Relaxed structures from a DFT study of interstitial Pt in LiNbO3 (R3c)

They can include metastable forms and reference structures, such as a clean host or a free molecule. Learned potentials proposed many of the starting structures, and made any amorphous part.

A periodic cell (Li16Nb16O48Pt, charge +6, atomic moments summing to 1.8 μB), relaxed in r2SCAN with forces of up to 0.37 eV/Å left:
81
Lattice="-5.1376 -8.8986 0 -10.2753 0 0 -5.1376 -2.9662 -9.2559" pbc="T T T"
Li -7.7 -7.476 -9.12
Li -12.78 -7.457 -8.829
Nb -17.997 -10.446 -8.553
Nb -15.363 -6.018 -8.53
Nb -10.271 -5.976 -8.52
Nb -12.839 -10.429 -8.371
O -9.4 -10.644 -7.688
O -17.306 -8.918 -7.676
O -9.265 -7.343 -7.689
O -6.76 -6.217 -7.683
O -14.688 -4.446 -7.674
O -9.605 -4.425 -7.688
O -11.855 -2.915 -7.659
O -14.548 -10.569 -7.649
O -12.12 -8.908 -7.571
O -14.362 -7.348 -7.624
O -11.933 -6.199 -7.579
O -6.739 -2.944 -7.646
Li -7.728 -4.598 -7.15
Li -12.823 -4.529 -7.056
Li -10.195 -8.951 -7.032
Li -15.428 -8.884 -6.986
Nb -7.686 -7.514 -6.253
Nb -5.083 -3.114 -6.309
Nb -10.382 -2.978 -6.291
Nb -12.777 -7.412 -6.147
O -8.72 -8.852 -5.372
O -16.297 -7.689 -5.36
O -8.395 -5.935 -5.424
O -6.086 -4.429 -5.351
O -8.621 -3.149 -5.393
O -16.118 -10.393 -5.294
O -10.97 -10.447 -5.344
O -13.796 -8.842 -5.317
O -13.554 -5.921 -5.287
O -11.274 -4.385 -5.336
O -13.727 -3.2 -5.339
O -11.145 -7.612 -5.217
Li -15.453 -6.042 -4.689
Li -10.231 -5.958 -4.725
Li -12.86 -1.511 -4.697
Li -7.721 -1.545 -4.599
Nb -7.78 -4.406 -4.216
Nb -10.334 -9.158 -4.066
Nb -15.258 -8.939 -4.013
Nb -12.819 -4.48 -4.017
O -9.315 -4.787 -3.055
O -12.123 -2.938 -3.056
O -11.919 -9.199 -3.033
O -6.851 -8.978 -3.011
O -9.351 -7.478 -3.004
O -14.773 -7.415 -2.997
O -11.846 -5.874 -3.049
O -6.8 -5.93 -3.008
O -4.25 -4.634 -3.034
O -7.087 -3.072 -3.015
O -9.29 -1.408 -3.02
O -4.086 -1.382 -3.02
Li -10.191 -3.019 -2.371
Li -12.841 -7.569 -2.326
Li -5.203 -2.942 -2.343
Pt -7.683 -7.466 -2.096
Nb -10.457 -5.915 -1.659
Nb -4.988 -5.827 -1.685
Li -7.729 -4.467 -1.663
Nb -2.516 -1.742 -1.628
Nb -7.7 -1.542 -1.582
O -8.332 -8.847 -0.81
O -11.239 -7.366 -0.757
O -6.206 -7.352 -0.828
O -8.525 -6.152 -0.817
O -13.51 -8.899 -0.728
O -13.725 -6.155 -0.704
O -5.929 -4.493 -0.709
O -10.97 -4.442 -0.704
O -8.65 -3.005 -0.742
O -3.554 -2.946 -0.7
O -6.021 -1.769 -0.734
O -11.146 -1.723 -0.724
Li -10.254 -0.074 -0.09
Li -5.153 -0.083 -0.089

A periodic cell (Li16Nb16O48Pt), relaxed in r2SCAN with forces of up to 0.33 eV/Å left:
81
Lattice="-5.1376 -8.8986 0 -10.2753 0 0 -5.1376 -2.9662 -9.2559" pbc="T T T"
Li -5.143 -3.002 -9.158
Nb -17.941 -10.411 -8.639
Nb -12.817 -10.383 -8.501
Nb -15.364 -5.933 -8.542
Nb -10.304 -5.949 -8.532
O -12.13 -8.777 -7.72
O -14.425 -7.341 -7.666
O -9.28 -7.295 -7.703
O -11.975 -6.094 -7.669
O -6.82 -6.137 -7.718
O -9.583 -4.398 -7.667
O -14.475 -10.556 -7.61
O -9.283 -10.583 -7.59
O -17.299 -8.929 -7.6
O -14.767 -4.417 -7.629
O -11.841 -2.831 -7.631
O -6.659 -2.842 -7.62
Li -10.254 -8.878 -6.992
Li -12.874 -4.469 -6.972
Li -7.664 -4.444 -6.969
Li -15.394 -8.929 -6.918
Nb -7.682 -7.345 -6.28
Nb -12.865 -7.478 -6.248
Nb -10.24 -3.028 -6.231
Nb -5.188 -2.874 -6.156
Li -17.892 -10.233 -5.958
O -13.582 -3.269 -5.56
O -11.197 -10.154 -5.543
O -8.775 -8.664 -5.481
O -16.087 -10.359 -5.375
O -13.543 -5.921 -5.365
O -8.354 -5.82 -5.373
O -13.867 -8.786 -5.342
O -16.332 -7.621 -5.32
O -11.196 -7.514 -5.348
O -11.196 -4.393 -5.303
O -6.087 -4.309 -5.31
O -8.579 -3.15 -5.331
Li -12.914 -10.362 -4.624
Li -15.392 -5.96 -4.604
Li -10.184 -5.989 -4.604
Nb -10.357 -8.884 -4.016
Pt -3.734 -2.128 -3.998
Nb -15.487 -8.961 -3.903
Nb -12.78 -4.628 -3.936
Nb -7.693 -4.465 -3.901
O -12.022 -9.118 -3.086
O -9.601 -7.303 -3.133
O -4.213 -4.784 -3.062
O -14.757 -7.44 -3.013
O -11.861 -5.94 -2.999
O -6.722 -5.838 -3.013
O -9.37 -4.642 -3.025
O -7.01 -2.933 -3.009
O -9.321 -1.421 -3.044
O -6.829 -9.098 -2.948
O -12.149 -3.075 -2.922
O -4.328 -0.972 -2.52
Li -12.883 -7.495 -2.352
Li -7.753 -7.448 -2.322
Li -10.267 -3.026 -2.264
Li -5.237 -3.091 -2.141
Nb -10.233 -5.989 -1.62
Nb -5.126 -5.987 -1.603
Nb -7.723 -1.501 -1.634
Nb -2.534 -1.507 -1.521
O -13.551 -8.866 -0.729
O -11.216 -7.378 -0.729
O -6.073 -7.323 -0.666
O -8.564 -6.183 -0.734
O -13.704 -6.128 -0.724
O -10.93 -4.463 -0.732
O -5.804 -4.413 -0.739
O -8.705 -2.878 -0.726
O -3.575 -2.869 -0.711
O -11.119 -1.676 -0.681
O -6.089 -1.695 -0.691
O -8.277 -8.881 -0.538
Li -5.074 -0.068 -0.058
Li -7.695 -4.487 -0.004
Li -12.828 -4.438 -0.038

A periodic cell (Li16Nb16O48Pt, charge -1, atomic moments summing to 0.9 μB), relaxed in r2SCAN with forces of up to 0.38 eV/Å left:
81
Lattice="-5.1376 -8.8986 0 -10.2753 0 0 -5.1376 -2.9662 -9.2559" pbc="T T T"
Li -12.854 -7.471 -9.243
Li -5.175 -3.022 -9.242
Nb -17.931 -10.416 -8.623
Nb -12.838 -10.395 -8.557
Nb -15.404 -5.895 -8.577
Nb -10.294 -5.961 -8.523
O -12.148 -8.801 -7.739
O -14.42 -7.311 -7.678
O -9.281 -7.309 -7.686
O -11.967 -6.092 -7.669
O -6.831 -6.143 -7.702
O -9.574 -4.401 -7.676
O -14.507 -10.574 -7.647
O -9.277 -10.586 -7.574
O -17.296 -8.935 -7.58
O -14.753 -4.402 -7.648
O -6.702 -2.857 -7.628
O -11.866 -2.85 -7.607
Li -10.3 -8.887 -6.963
Li -7.681 -4.46 -6.969
Li -15.381 -8.918 -6.946
Li -12.873 -4.48 -6.927
Nb -12.899 -7.446 -6.26
Nb -7.681 -7.354 -6.256
Nb -10.23 -3.01 -6.249
Nb -5.217 -2.905 -6.225
Li -17.924 -10.266 -5.883
O -11.182 -10.171 -5.553
O -8.764 -8.676 -5.456
O -13.616 -3.295 -5.482
O -16.09 -10.359 -5.382
O -13.878 -8.798 -5.362
O -11.193 -7.515 -5.381
O -8.375 -5.829 -5.368
O -16.319 -7.601 -5.314
O -13.516 -5.925 -5.347
O -11.196 -4.38 -5.329
O -6.102 -4.344 -5.329
O -8.578 -3.149 -5.332
Li -12.898 -10.358 -4.651
Li -10.218 -5.955 -4.61
Li -15.348 -5.924 -4.601
Nb -10.384 -8.808 -4.008
Pt -3.941 -2.151 -3.98
Nb -15.469 -8.954 -3.912
Nb -12.73 -4.476 -3.902
Nb -7.673 -4.467 -3.907
O -12.05 -9.088 -3.086
O -9.566 -7.288 -3.133
O -6.828 -9.103 -2.999
O -14.75 -7.452 -2.994
O -11.838 -5.923 -3.004
O -6.704 -5.832 -3.007
O -4.176 -4.809 -3.038
O -9.342 -4.643 -3.013
O -7.012 -2.93 -3.007
O -9.303 -1.413 -3.047
O -11.898 -3.147 -2.832
O -4.394 -0.972 -2.489
Li -12.882 -7.44 -2.376
Li -7.748 -7.47 -2.286
Li -10.136 -3.006 -2.243
Li -5.274 -3.076 -2.075
Nb -2.57 -1.568 -1.653
Nb -10.267 -5.975 -1.632
Nb -5.109 -5.966 -1.606
Nb -7.721 -1.48 -1.632
O -8.572 -6.176 -0.754
O -13.563 -8.865 -0.712
O -11.214 -7.396 -0.722
O -6.047 -7.316 -0.67
O -13.693 -6.126 -0.702
O -10.931 -4.503 -0.663
O -5.816 -4.411 -0.725
O -8.702 -2.87 -0.743
O -3.584 -2.889 -0.714
O -11.138 -1.707 -0.685
O -6.095 -1.7 -0.68
O -8.224 -8.867 -0.611
Li -5.018 -0.087 -0.12
Li -12.837 -4.436 -0.009

A periodic cell (Li16Nb16O48Pt, charge +1, atomic moments summing to 0.9 μB), relaxed in r2SCAN with forces of up to 0.26 eV/Å left:
81
Lattice="-5.1376 -8.8986 0 -10.2753 0 0 -5.1376 -2.9662 -9.2559" pbc="T T T"
Li -10.295 -2.978 -9.244
Nb -12.837 -10.41 -8.651
Nb -15.432 -5.937 -8.579
Nb -17.957 -10.369 -8.528
Nb -10.239 -5.959 -8.521
O -14.486 -10.633 -7.667
O -9.36 -10.581 -7.694
O -17.26 -8.829 -7.672
O -14.405 -7.271 -7.723
O -11.951 -6.152 -7.652
O -6.831 -6.1 -7.686
O -14.705 -4.397 -7.708
O -11.831 -2.855 -7.657
O -12.199 -8.936 -7.61
O -9.279 -7.364 -7.646
O -9.585 -4.45 -7.618
O -6.748 -2.813 -7.59
Li -15.369 -8.915 -7.147
Li -10.277 -8.961 -6.973
Li -12.805 -4.455 -6.945
Li -7.711 -4.446 -6.911
Nb -12.836 -7.36 -6.29
Nb -7.723 -7.367 -6.262
Nb -5.055 -3.036 -6.271
Nb -10.311 -2.975 -6.22
Li -12.707 -10.587 -5.972
O -14.077 -8.816 -5.651
O -10.787 -10.339 -5.433
O -11.07 -7.582 -5.409
O -8.381 -5.864 -5.354
O -11.26 -4.378 -5.352
O -13.674 -3.211 -5.362
O -8.601 -3.148 -5.375
O -16.147 -10.382 -5.283
O -8.574 -8.809 -5.333
O -16.33 -7.517 -5.324
O -13.549 -5.904 -5.341
O -6.12 -4.311 -5.333
Li -10.23 -5.921 -4.615
Li -5.15 -5.897 -4.577
Li -12.855 -1.573 -4.611
Pt -12.778 -8.959 -4.158
Nb -10.088 -8.901 -3.971
Nb -15.578 -8.817 -3.977
Nb -12.817 -4.467 -3.907
Nb -7.69 -4.373 -3.904
O -9.517 -7.325 -3.081
O -9.387 -4.595 -3.058
O -4.053 -1.443 -3.084
O -6.861 -9.068 -3.008
O -14.828 -7.32 -3.043
O -11.842 -5.852 -3.032
O -6.733 -5.758 -3.015
O -4.22 -4.636 -3.019
O -12.121 -2.943 -3.021
O -6.997 -2.897 -2.959
O -9.226 -1.208 -3.033
O -11.548 -9.084 -2.615
Li -7.691 -7.361 -2.332
Li -5.122 -2.97 -2.316
Li -10.24 -2.943 -2.345
Li -12.87 -7.308 -2.127
Nb -10.266 -5.923 -1.637
Nb -5.146 -5.918 -1.603
Nb -2.583 -1.536 -1.595
Nb -7.679 -1.514 -1.524
O -8.424 -8.894 -0.735
O -13.494 -8.831 -0.711
O -6.128 -7.331 -0.743
O -11.236 -7.246 -0.689
O -13.737 -6.124 -0.721
O -8.588 -6.116 -0.737
O -10.952 -4.389 -0.741
O -5.84 -4.417 -0.688
O -8.71 -2.875 -0.732
O -3.562 -2.896 -0.704
O -11.154 -1.652 -0.747
O -6.035 -1.715 -0.595
Li -15.358 -8.896 -0.051
Li -12.823 -4.496 -0.004
Li -7.722 -4.449 -0.016

A periodic cell (Li16Nb16O48Pt), relaxed in r2SCAN with forces of up to 0.36 eV/Å left:
81
Lattice="-5.1376 -8.8986 0 -10.2753 0 0 -5.1376 -2.9662 -9.2559" pbc="T T T"
Li -12.84 -7.466 -9.255
Li -15.409 -11.814 -9.23
Li -7.717 -7.292 -9.245
Nb -15.384 -5.989 -8.651
Nb -17.857 -10.225 -8.571
Pt -14.295 -3.616 -8.643
Nb -12.767 -10.393 -8.529
Nb -10.278 -5.892 -8.531
O -6.867 -6.139 -7.765
O -14.456 -10.535 -7.651
O -12.106 -8.826 -7.677
O -14.372 -7.321 -7.712
O -9.3 -7.261 -7.651
O -11.755 -2.731 -7.679
O -9.263 -10.458 -7.557
O -17.197 -8.773 -7.622
O -11.957 -6.076 -7.642
O -9.577 -4.37 -7.642
O -6.715 -2.831 -7.567
O -14.998 -4.715 -7.164
Li -15.336 -8.882 -6.989
Li -7.664 -4.488 -7
Li -10.244 -8.858 -6.898
Li -12.713 -4.448 -6.783
Nb -12.834 -7.393 -6.262
Nb -7.691 -7.33 -6.255
Nb -10.248 -2.912 -6.229
Nb -5.144 -2.897 -6.157
O -16.119 -10.271 -5.358
O -13.825 -8.769 -5.365
O -8.67 -8.699 -5.361
O -8.356 -5.782 -5.377
O -11.267 -4.293 -5.366
O -10.989 -10.251 -5.318
O -11.161 -7.564 -5.349
O -16.284 -7.491 -5.346
O -13.495 -5.887 -5.324
O -13.726 -3.132 -5.334
O -8.626 -3.056 -5.276
O -6.155 -4.19 -5.157
Li -7.734 -10.351 -4.672
Li -10.256 -5.886 -4.631
Li -5.137 -5.829 -4.636
Li -12.824 -10.342 -4.545
Nb -15.413 -8.828 -4.02
Nb -10.305 -8.843 -3.919
Nb -12.824 -4.445 -3.907
Nb -7.72 -4.409 -3.885
O -9.461 -4.629 -3.097
O -12.173 -2.892 -3.072
O -4.144 -1.347 -3.088
O -11.926 -9.087 -3.007
O -6.755 -9.029 -2.98
O -14.763 -7.339 -3.009
O -9.568 -7.327 -3.039
O -11.869 -5.822 -3.038
O -6.748 -5.762 -2.985
O -4.253 -4.614 -3.037
O -7.07 -2.857 -2.976
O -9.337 -1.249 -2.954
Li -12.817 -7.417 -2.362
Li -10.312 -2.946 -2.37
Li -7.699 -7.375 -2.291
Li -5.171 -2.933 -2.336
Nb -2.658 -1.475 -1.654
Nb -10.221 -5.891 -1.628
Nb -5.12 -5.856 -1.594
Nb -7.773 -1.553 -1.537
Li -15.609 -8.89 -1.351
O -13.499 -8.619 -0.946
O -8.751 -3.121 -0.914
O -6.119 -7.266 -0.752
O -3.653 -2.825 -0.753
O -11.255 -1.766 -0.84
O -8.376 -8.833 -0.701
O -11.228 -7.263 -0.732
O -8.59 -6.118 -0.715
O -13.739 -6.001 -0.664
O -11.031 -4.438 -0.724
O -5.849 -4.357 -0.708
O -6.096 -1.615 -0.667

A periodic cell (Li16Nb16O48Pt, charge -1, atomic moments summing to 0.9 μB), relaxed in r2SCAN with forces of up to 0.35 eV/Å left:
81
Lattice="-5.1376 -8.8986 0 -10.2753 0 0 -5.1376 -2.9662 -9.2559" pbc="T T T"
Nb -17.995 -10.409 -8.601
Nb -15.385 -5.931 -8.61
Nb -12.82 -10.338 -8.534
Nb -10.23 -5.936 -8.517
O -6.821 -6.143 -7.75
O -9.362 -10.582 -7.696
O -17.274 -8.852 -7.69
O -14.378 -7.274 -7.691
O -9.281 -7.318 -7.656
O -11.942 -6.086 -7.691
O -14.684 -4.386 -7.676
O -9.556 -4.389 -7.69
O -11.826 -2.874 -7.71
O -14.483 -10.532 -7.63
O -12.101 -8.838 -7.636
O -6.724 -2.815 -7.622
Li -15.383 -8.864 -6.966
Li -7.672 -4.47 -6.967
Li -12.837 -4.446 -6.969
Li -10.202 -8.939 -6.944
Nb -12.819 -7.364 -6.262
Nb -7.645 -7.442 -6.283
Nb -5.115 -3.085 -6.283
Nb -10.344 -2.984 -6.278
O -6.133 -4.598 -5.577
O -10.773 -10.19 -5.481
O -13.84 -8.724 -5.413
O -16.25 -7.616 -5.365
O -13.52 -5.866 -5.351
O -8.422 -5.946 -5.377
O -11.304 -4.355 -5.382
O -8.676 -3.283 -5.428
O -13.717 -3.145 -5.362
O -16.059 -10.342 -5.332
O -8.626 -8.747 -5.35
O -11.146 -7.525 -5.342
Li -13.341 -10.426 -4.981
Li -7.748 -10.339 -4.599
Li -15.38 -5.962 -4.639
Li -10.268 -5.883 -4.606
Nb -7.702 -4.595 -4.013
Pt -6.281 -2.408 -3.972
Nb -15.384 -8.859 -3.918
Nb -10.296 -8.789 -3.922
Nb -12.82 -4.418 -3.912
O -6.646 -5.907 -3.089
O -9.422 -4.647 -3.114
O -9.183 -1.355 -3.146
O -6.736 -9.041 -2.998
O -14.663 -7.35 -3.039
O -9.49 -7.304 -3.015
O -11.841 -5.774 -3.025
O -4.22 -4.629 -3.024
O -12.136 -2.89 -3.026
O -4.016 -1.239 -3.042
O -11.887 -8.735 -2.882
O -7.155 -3.336 -2.488
Li -7.671 -7.426 -2.294
Li -10.191 -2.962 -2.339
Li -12.854 -7.281 -2.24
Li -4.945 -3.084 -2.028
Nb -7.593 -1.442 -1.703
Nb -5.133 -5.955 -1.616
Nb -10.206 -5.913 -1.638
Nb -2.571 -1.437 -1.596
O -10.907 -4.344 -0.777
O -13.491 -8.804 -0.729
O -8.386 -8.8 -0.705
O -6.102 -7.311 -0.716
O -11.193 -7.228 -0.692
O -13.707 -6.104 -0.748
O -8.537 -6.049 -0.708
O -5.739 -4.429 -0.672
O -3.534 -2.849 -0.718
O -8.758 -2.681 -0.691
O -5.974 -1.654 -0.719
O -11.18 -1.588 -0.697
Li -7.688 -4.327 -0.098
Li -10.266 -8.878 -0.023
Li -12.77 -4.446 -0.007
Li -10.197 -0.018 -0.012

A periodic cell (Li16Nb16O48Pt, charge -1, atomic moments summing to 0.9 μB), relaxed in r2SCAN with forces of up to 0.35 eV/Å left:
81
Lattice="-5.1376 -8.8986 0 -10.2753 0 0 -5.1376 -2.9662 -9.2559" pbc="T T T"
Li -12.834 -7.415 -9.24
Nb -17.958 -10.47 -8.657
Pt -16.885 -8.094 -8.653
Nb -12.842 -10.419 -8.583
Nb -10.187 -6.005 -8.573
Nb -15.297 -5.805 -8.565
O -9.447 -10.634 -7.758
O -14.351 -7.211 -7.668
O -11.824 -2.901 -7.709
O -14.536 -10.531 -7.634
O -12.179 -8.863 -7.61
O -9.301 -7.327 -7.56
O -11.902 -6.102 -7.643
O -6.713 -6.043 -7.56
O -14.628 -4.365 -7.606
O -9.578 -4.416 -7.643
O -6.733 -2.859 -7.646
O -17.605 -9.188 -7.179
Li -10.245 -8.968 -6.99
Li -12.761 -4.468 -6.993
Li -7.686 -4.441 -6.907
Li -15.22 -8.892 -6.81
Nb -12.764 -7.394 -6.288
Nb -10.233 -2.963 -6.31
Nb -7.735 -7.381 -6.157
Nb -5.131 -2.91 -6.247
O -10.943 -10.266 -5.366
O -13.555 -5.85 -5.351
O -6.108 -4.294 -5.362
O -8.577 -3.139 -5.352
O -16.082 -10.355 -5.32
O -13.853 -8.735 -5.339
O -16.318 -7.605 -5.345
O -11.18 -7.531 -5.269
O -8.438 -5.835 -5.317
O -11.254 -4.29 -5.312
O -13.735 -3.061 -5.329
O -8.734 -8.686 -5.158
Li -17.957 -10.318 -4.678
Li -15.435 -5.952 -4.688
Li -12.826 -10.34 -4.65
Li -10.264 -5.901 -4.537
Nb -12.846 -4.462 -4.069
Nb -15.378 -8.957 -3.961
Nb -10.289 -8.885 -3.874
Nb -7.742 -4.421 -3.921
O -12.037 -9.103 -3.095
O -14.782 -7.38 -3.058
O -6.733 -5.822 -3.088
O -6.828 -9.073 -3.039
O -9.629 -7.338 -2.966
O -11.903 -5.749 -2.96
O -9.367 -4.667 -3.011
O -6.999 -2.911 -3.032
O -9.303 -1.422 -3.037
O -4.207 -1.34 -2.964
O -4.203 -4.591 -2.947
O -12.237 -2.936 -2.949
Li -12.906 -7.425 -2.387
Li -10.278 -3.019 -2.393
Li -7.723 -7.417 -2.327
Li -5.14 -2.951 -2.292
Nb -5.189 -5.938 -1.703
Nb -2.503 -1.438 -1.656
Nb -7.671 -1.479 -1.63
Nb -10.352 -6.033 -1.534
Li -13.032 -4.366 -1.396
O -11.315 -7.611 -0.905
O -10.929 -4.198 -0.943
O -13.813 -6.258 -0.844
O -13.614 -8.92 -0.725
O -8.414 -8.826 -0.702
O -6.22 -7.252 -0.724
O -8.68 -6.077 -0.665
O -5.817 -4.406 -0.688
O -8.657 -2.852 -0.716
O -3.559 -2.795 -0.699
O -6.041 -1.693 -0.716
O -11.156 -1.578 -0.656
Li -5.153 -8.783 0
Li -5.119 -0.102 -0.023

A periodic cell (Li16Nb16O48Pt, charge +1, atomic moments summing to 1 μB), relaxed in r2SCAN with forces of up to 0.21 eV/Å left:
81
Lattice="-5.1376 -8.8986 0 -10.2753 0 0 -5.1376 -2.9662 -9.2559" pbc="T T T"
Li -10.371 -3.077 -9.205
Li -12.822 -7.521 -8.845
Nb -17.955 -10.418 -8.589
Nb -15.392 -5.975 -8.567
Nb -10.253 -6.026 -8.576
Nb -12.874 -10.463 -8.546
O -14.546 -10.57 -7.651
O -9.339 -10.607 -7.684
O -17.268 -8.892 -7.694
O -9.273 -7.405 -7.702
O -6.797 -6.177 -7.713
O -14.676 -4.437 -7.714
O -11.835 -2.904 -7.692
O -12.194 -8.936 -7.621
O -14.418 -7.335 -7.648
O -11.953 -6.235 -7.648
O -9.686 -4.551 -7.577
O -6.647 -2.839 -7.644
Li -7.714 -4.475 -7.23
Li -10.291 -8.963 -6.984
Li -15.397 -8.914 -6.966
Li -12.799 -4.546 -6.985
Nb -7.706 -7.506 -6.265
Nb -10.323 -2.994 -6.257
Nb -5.079 -3.007 -6.291
Nb -12.825 -7.441 -6.19
O -6.087 -4.4 -5.474
O -10.931 -10.402 -5.356
O -8.686 -8.855 -5.368
O -16.317 -7.654 -5.366
O -8.405 -5.939 -5.418
O -8.585 -3.128 -5.439
O -16.132 -10.382 -5.346
O -13.836 -8.853 -5.341
O -11.157 -7.652 -5.328
O -13.539 -5.932 -5.328
O -11.253 -4.385 -5.347
O -13.697 -3.194 -5.342
Li -15.418 -5.986 -4.651
Li -10.265 -5.985 -4.691
Li -12.842 -1.53 -4.584
Li -7.69 -1.528 -4.645
Nb -7.689 -4.459 -4.179
Nb -15.361 -8.961 -3.971
Nb -10.284 -9.009 -3.957
Nb -12.816 -4.436 -3.931
O -6.802 -9.239 -3.084
O -9.591 -7.453 -3.09
O -14.754 -7.399 -3.05
O -11.798 -5.876 -3.058
O -6.584 -5.609 -3.136
O -7.08 -2.964 -3.06
O -11.957 -9.149 -3.048
O -9.262 -4.724 -3.039
O -4.171 -4.662 -2.989
O -12.134 -2.984 -3.002
O -9.3 -1.414 -3.025
O -4.13 -1.424 -2.998
Li -12.853 -7.488 -2.353
Li -10.279 -2.99 -2.311
Li -5.126 -3.01 -2.328
Pt -7.686 -7.605 -2.141
Nb -10.341 -5.96 -1.681
Nb -5.092 -5.974 -1.652
Li -7.716 -4.466 -1.672
Nb -7.697 -1.535 -1.632
Nb -2.612 -1.469 -1.54
O -8.537 -6.087 -0.758
O -8.648 -2.981 -0.76
O -3.607 -2.967 -0.756
O -13.503 -8.89 -0.743
O -11.209 -7.366 -0.742
O -6.047 -7.404 -0.721
O -13.699 -6.163 -0.75
O -10.94 -4.453 -0.746
O -5.954 -4.522 -0.731
O -6.047 -1.76 -0.72
O -11.157 -1.722 -0.739
O -3.34 -0.383 -0.184
Li -12.838 -4.481 -0.018
Li -10.228 -0.086 -0.02

A periodic cell (Li38Nb38O114Pt, charge +4), relaxed in r2SCAN:
191
Lattice="7.7065 10.3818 4.6279 12.8441 -1.4831 -4.6279 -5.1376 11.8649 -4.6279" pbc="T T T"
O 8.41 8.987 -7.711
O 6.136 10.492 -7.686
O 8.569 11.788 -7.689
Li 10.326 8.894 -6.957
Li 5.103 8.893 -6.924
Pt 7.707 13.366 -6.743
Nb 10.178 5.957 -6.314
Nb 7.755 10.224 -6.313
Nb 10.396 14.958 -6.329
Nb 2.565 10.372 -6.226
O 7.023 11.967 -5.464
O 9.25 13.456 -5.464
O 6.875 14.7 -5.474
O 12.127 3.017 -5.428
O 9.296 4.57 -5.371
O 6.824 5.747 -5.373
O 11.94 5.814 -5.422
O 4.475 7.471 -5.363
O 9.573 7.481 -5.375
O 11.834 9.037 -5.365
O -0.885 10.213 -5.359
O 4.257 10.178 -5.376
O 9.379 10.215 -5.361
O 1.904 11.931 -5.364
O 12.17 11.953 -5.38
O 4.171 13.466 -5.368
O 9.479 16.343 -5.371
O 11.836 17.884 -5.388
O 1.578 9.021 -5.346
O 6.734 9.018 -5.344
O 11.931 14.681 -5.339
Li 10.266 2.942 -4.708
Li 5.122 11.849 -4.655
Li 10.298 11.862 -4.66
Li 2.567 7.406 -4.628
Li 7.702 7.415 -4.591
Li 12.842 7.479 -4.642
Li 0.031 11.85 -4.632
Li 12.854 16.309 -4.599
Nb 12.762 4.53 -4.202
Li 7.745 16.338 -4.225
Nb 10.245 -0.088 -3.978
Nb 7.661 4.508 -4.002
Nb -2.49 13.363 -3.984
Nb 15.365 17.773 -4.007
Nb -0.002 8.916 -3.908
Nb 5.123 8.901 -3.909
Nb 10.291 8.899 -3.922
Nb 2.566 13.337 -3.925
Nb 12.846 13.316 -3.9
Nb 10.271 17.814 -3.932
Nb 7.713 13.337 -3.831
O 11.052 1.516 -3.076
O 8.718 3.064 -3.1
O 3.255 5.99 -3.056
O 8.396 5.97 -3.054
O 11.274 7.525 -3.056
O -1.687 8.732 -3.058
O 13.734 8.671 -3.05
O 5.826 10.455 -3.074
O 3.566 11.988 -3.056
O 16.289 13.144 -3.051
O 0.893 13.168 -3.052
O 6.022 13.19 -3.058
O 11.14 13.157 -3.074
O -1.905 14.911 -3.055
O 3.241 14.9 -3.051
O 13.518 14.889 -3.061
O 11.279 16.438 -3.057
O 16.388 16.442 -3.065
O 3.483 17.61 -3.054
O 13.75 17.634 -3.055
O 10.955 19.334 -3.057
O 8.616 -0.173 -3.04
O 5.824 1.535 -3.042
O 3.582 3.081 -3.049
O 13.741 3.075 -3.042
O 6.044 4.27 -3.047
O 11.228 4.256 -3.05
O 13.485 5.882 -3.026
O 0.988 7.542 -3.046
O 6.14 7.54 -3.05
O 3.455 8.726 -3.037
O 8.603 8.703 -3.044
O 10.963 10.432 -3.047
O 16.092 10.421 -3.034
O 0.679 10.461 -3.037
O -1.595 12.006 -3.034
O 8.683 11.96 -3.05
O 13.826 11.968 -3.033
O 8.4 14.881 -3.021
O 0.977 16.438 -3.048
O 6.161 16.432 -3.035
O 8.621 17.604 -3.014
Li -0.014 5.912 -2.495
Li 15.388 5.99 -2.373
Li 15.383 14.791 -2.363
Li 7.667 1.444 -2.329
Li 5.129 5.95 -2.344
Li 10.283 5.948 -2.34
Li 2.561 10.393 -2.313
Li 7.699 10.364 -2.306
Li 12.857 10.368 -2.303
Li 0.022 14.803 -2.304
Li 5.134 14.844 -2.308
Li 10.286 14.82 -2.304
Li 7.72 19.283 -2.301
Nb 10.098 3.003 -1.715
Li 12.828 4.492 -1.683
Nb 0.01 2.924 -1.639
Nb 5.165 2.984 -1.628
Nb 2.579 7.424 -1.627
Nb 7.736 7.429 -1.624
Nb 12.84 7.429 -1.618
Nb 17.971 7.377 -1.642
Nb 15.42 11.846 -1.597
Nb 0.008 11.875 -1.605
Nb 5.127 11.854 -1.606
Nb 10.296 11.853 -1.595
Nb 2.585 16.283 -1.619
Nb 12.805 16.306 -1.631
Nb 5.148 20.78 -1.603
Nb 7.703 16.323 -1.532
O 1.677 2.799 -0.751
O 6.835 2.79 -0.751
O 1.593 6.018 -0.752
O 19.561 10.486 -0.755
O 1.881 0.07 -0.713
O 4.158 1.61 -0.72
O 4.457 4.503 -0.736
O 9.595 4.494 -0.732
O 6.717 6.047 -0.731
O 11.907 5.966 -0.75
O 4.244 7.238 -0.741
O 9.407 7.21 -0.746
O 14.522 7.212 -0.75
O 1.878 8.938 -0.725
O 7.031 8.94 -0.734
O 12.149 8.926 -0.715
O 17.293 8.931 -0.729
O 4.133 10.494 -0.738
O 9.28 10.497 -0.745
O 14.413 10.482 -0.737
O 1.672 11.686 -0.716
O 6.808 11.673 -0.748
O 11.963 11.668 -0.73
O 17.094 11.674 -0.716
O 4.45 13.402 -0.746
O 9.608 13.398 -0.741
O 14.731 13.392 -0.735
O 6.717 14.938 -0.717
O 11.863 14.944 -0.738
O 1.563 14.965 -0.73
O 4.241 16.129 -0.737
O 9.398 16.133 -0.723
O 1.89 17.867 -0.742
O 7.015 17.864 -0.707
O 4.149 19.412 -0.746
O 1.671 20.588 -0.745
Li 2.573 4.439 -0.068
Li 7.714 4.445 0.031
Li 5.135 8.905 -0.013
Li 10.262 8.907 0.012
Li 15.377 8.883 -0.004
Li 7.713 13.333 -0.006
Li 12.84 13.323 -0.007
Li 2.575 13.351 0.007
Li 5.14 17.799 -0.03
Nb 5.204 5.93 0.644
Nb 10.299 5.944 0.719
Nb 2.574 10.379 0.698
Nb 7.707 10.37 0.696
Nb 12.854 10.375 0.717
Nb 5.128 14.807 0.713
Nb 10.279 14.821 0.712
O 3.432 5.77 1.547
O 5.824 7.458 1.578
O 10.977 7.47 1.583
O 3.572 9.012 1.571
O 8.716 9.023 1.57
O 13.855 9.01 1.581
O 6.032 10.183 1.575
O 11.174 10.204 1.587
O 8.393 11.923 1.563
O 6.123 13.446 1.566
O 8.597 14.641 1.556
O 5.798 16.369 1.565
Li 7.741 7.415 2.278
Li 5.15 11.851 2.276
Li 10.279 11.872 2.267
Li 7.702 10.388 4.563
